{"compound": "InSiAsO6", "space_group": "No. 149", "method": "HSE06 hybrid DFT", "calculated least direct gap [eV]": 4.82, "calculated band gap with spin-orbit coupling [eV]": 4.61}
{"compound": "RaWS4 (radium tungsten sulfide)", "space_group": "No. 125", "method": "HSE06 hybrid DFT", "calculated least direct gap [eV]": 2.30}
{"compound": "Cu4GeO4", "space_group": "No. 119", "method": "HSE06 hybrid DFT", "calculated least direct gap [eV]": 2.47, "calculated band gap with spin-orbit coupling [eV]": 2.04, "density [g/cm³]": 4.25, "energy above competing phases [meV/atom]": 65}
{"compound": "Zn15SiSe6S10", "space_group": "R3m", "method": "r2SCAN+rVV10", "calculated least direct gap [eV]": 1.55}
{"compound": "graphane (CH)", "space_group": "No. 164", "method": "HSE06 hybrid DFT", "calculated least direct gap [eV]": 4.82}
{"compound": "ScTaO4 (scandium tantalum oxide)", "space_group": "No. 14", "method": "HSE06 hybrid DFT", "calculated least direct gap [eV]": 4.75, "calculated band gap with spin-orbit coupling [eV]": 4.74}
{"compound": "CdGeO3 perovskite", "space_group": "Pnma", "method": "HSE06 hybrid DFT", "calculated least direct gap [eV]": 2.94, "calculated band gap with spin-orbit coupling [eV]": 2.94}
{"compound": "WMoO6", "space_group": "P-1", "method": "HSE06 hybrid DFT", "calculated least direct gap [eV]": 3.19, "calculated band gap with spin-orbit coupling [eV]": 3.13}
{"compound": "Mg2VN3 (magnesium vanadium nitride)", "space_group": "No. 36", "method": "HSE06 hybrid DFT", "calculated least direct gap [eV]": 3.42}
{"compound": "epsilon-InSe", "space_group": "No. 187", "method": "HSE06 hybrid DFT", "calculated least direct gap [eV]": 0.99, "calculated band gap with spin-orbit coupling [eV]": 0.96, "experimental value": "band gap = 1.31 eV (4 K, near-band-edge photoluminescence peak)"}
{"compound": "SrCa2O3 (strontium calcium oxide)", "space_group": "No. 139", "method": "HSEsol", "calculated least direct gap [eV]": 4.95, "calculated band gap with spin-orbit coupling [eV]": 4.88, "density [g/cm³]": 4.10, "energy above competing phases [meV/atom]": 38}
{"compound": "RbGe2SiP3", "space_group": "No. 26", "method": "HSEsol", "calculated least direct gap [eV]": 2.17, "calculated band gap with spin-orbit coupling [eV]": 2.17, "density [g/cm³]": 3.27, "energy above competing phases [meV/atom]": 3}
{"compound": "K3TaO4 (potassium tantalum oxide)", "space_group": "No. 31", "method": "HSE06 hybrid DFT", "calculated least direct gap [eV]": 5.17}
{"compound": "BaSi5BO2N7", "space_group": "P1", "method": "HSE06 hybrid DFT", "calculated least direct gap [eV]": 5.79, "calculated band gap with spin-orbit coupling [eV]": 5.44}
{"compound": "Bi12In19ReO48 (bismuth indium rhenium oxide)", "space_group": "No. 5", "method": "r2SCANh", "calculated least direct gap [eV]": 1.70, "density [g/cm³]": 7.96}
{"compound": "BeZnGe2As4", "space_group": "I-4", "method": "HSE06 hybrid DFT", "calculated least direct gap [eV]": 1.59, "calculated band gap with spin-orbit coupling [eV]": 1.18}
{"compound": "CaInGaO4 (calcium indium gallium oxide)", "space_group": "No. 62", "method": "HSE06 hybrid DFT", "calculated least direct gap [eV]": 4.00}
{"compound": "LiN3 (lithium nitride)", "space_group": "No. 12", "method": "HSE06 hybrid DFT", "calculated least direct gap [eV]": 5.52}
{"compound": "Na2PSe2S", "space_group": "No. 12", "method": "HSE06 hybrid DFT", "calculated least direct gap [eV]": 3.25, "calculated band gap with spin-orbit coupling [eV]": 2.87}
{"compound": "AlBeZnPN4", "space_group": "No. 82", "method": "r2SCAN meta-GGA", "calculated least direct gap [eV]": 4.04}
{"compound": "Ga2GeSiTe2", "space_group": "R3m", "method": "HSE06 hybrid DFT", "calculated least direct gap [eV]": 1.33, "calculated band gap with spin-orbit coupling [eV]": 0.96}
{"compound": "CrVO4-type TiSiO4", "method": "HSE06 hybrid DFT", "calculated least direct gap [eV]": 3.61, "density [g/cm³]": 3.55, "energy above competing phases [meV/atom]": 161}
{"compound": "CsH2S3", "space_group": "No. 1", "method": "HSE06 hybrid DFT", "calculated least direct gap [eV]": 3.20, "calculated band gap with spin-orbit coupling [eV]": 3.20}
{"compound": "AgZn2GaO4 (silver zinc gallium oxide)", "space_group": "No. 121", "method": "HSE06 hybrid DFT", "calculated least direct gap [eV]": 1.90, "calculated band gap with spin-orbit coupling [eV]": 1.59, "density [g/cm³]": 6.07, "energy above competing phases [meV/atom]": 64}